Q: What does HSE06+D3(BJ) give for Al4 As1 P1 Sb2 (Pm, No. 6)?
A: The calculated VBM–CBM gap is 1.4 eV.

Q: What does DFT (r2SCAN) give for rock salt PbS (P = 6 GPa)?
A: The calculated VBM–CBM gap is 0.3 eV.
In the lab, PbS (galena, Fm-3m) at ambient pressure shows a band gap of 0.4 eV.

Q: What does WC give for L12 FePt3 (Pm-3m) (remark: not the ground state)?
A: The calculated VBM–CBM gap is 0.0 eV.

Task: estimate the DFT (PBE) result for Ti3SnS8 (P-4m2).
Answer: calculated VBM–CBM gap 0.0 eV

Task: estimate the PBE+D3 result for 14H-SiC (P3m1, No. 156) (uniaxial [1-100] strain of +1.6%).
Answer: calculated VBM–CBM gap 1.7 eV
As measured, unstrained SiC (4H, P63mc) has a band gap of 3.23 eV (300 K).

Q: What does revTPSS give for CdCoO3 (P4/mmm)?
A: The calculated VBM–CBM gap is 0.0 eV.

Q: What does optB88-vdW give for Nb1 Pt3 S6 Se2 (P2/m, No. 10) (-2% (100) biaxial strain)?
A: The calculated VBM–CBM gap is 0.0 eV.

Q: What does PW91 give for cubic perovskite PbSnO<sub>3</sub>?
A: The calculated VBM–CBM gap is 1.4 eV.
Measurements on PbSnO3 (Fd-3m) find a band gap of 2.8 eV (powder, UV-vis diffuse reflectance).

Q: What does LDA+U give for delafossite AgTaN<sub>2</sub>?
A: The calculated VBM–CBM gap is 0.7 eV.

Q: What does DFT (PBEsol) give for Hf2 O8 Ti1 Zr1 (P-42m, No. 111) (uniaxial [110] strain of -1%)?
A: The calculated VBM–CBM gap is 3.4 eV.

Q: What does HSE06@PBE give for Cd1 S1 Se1 Zn1 (P3m1, No. 156)?
A: The calculated VBM–CBM gap is 2.2 eV.
When Cd0.5Zn0.5S0.5Se0.5 (wurtzite, P63mc) is measured, the band gap is 2.45 eV (film, 300 K, optical transmission).

Task: estimate the DFT (r2SCAN) result for Pr2MoN2O2 (P-6m2) (at 2.5 GPa).
Answer: calculated VBM–CBM gap 0.0 eV

Q: What does DFT (PBE) give for KNiP3O9 (R3) (+1.5% biaxial strain in the (11-20) plane, other dimensions held)?
A: The calculated VBM–CBM gap is 1.8 eV.

Q: What does HSE06@PBE give for As1 Au2 Na4 Sb1 (Amm2, No. 38) (+1.5% (100) biaxial strain)?
A: The calculated VBM–CBM gap is 0.8 eV.

Q: What does TPSS give for In1 Pd1 (P-3m1, No. 164)?
A: The calculated VBM–CBM gap is 0.0 eV.
In the lab, In1 Pd1 (B2, Pm-3m) shows a band gap of 0 eV (a metal, no gap).

Q: What does GW (G₀W₀@PBE) give for B1 Ga1 N2 (P3m1, No. 156)?
A: The calculated VBM–CBM gap is 4.8 eV.